Computed values

wurtzite AlSb (P63mc, no. 186) was studied in PET-OMat-S (machine-learned potential), where its volume equals 30 Å^3/atom. Experimentally, AlSb (F-43m) has a volume of 28.86 Å³/atom (diffraction).

Within PBE, ordered Zr0.4Ti0.6N (I4/mmm, no. 139) (+1.5% biaxial strain in the (001) plane) is found to have a volume of 11 Å^3/atom.

Within PBEsol, ordered Ga0.2Al0.8P (Imm2, no. 44) is found to have a volume of 20 Å^3/atom.

Within PBEsol, ordered Cd0.5Zn0.5Sn2O5 (Amm2, no. 38) (+2% biaxial strain in the (010) plane) is found to have a volume of 14 Å^3/atom.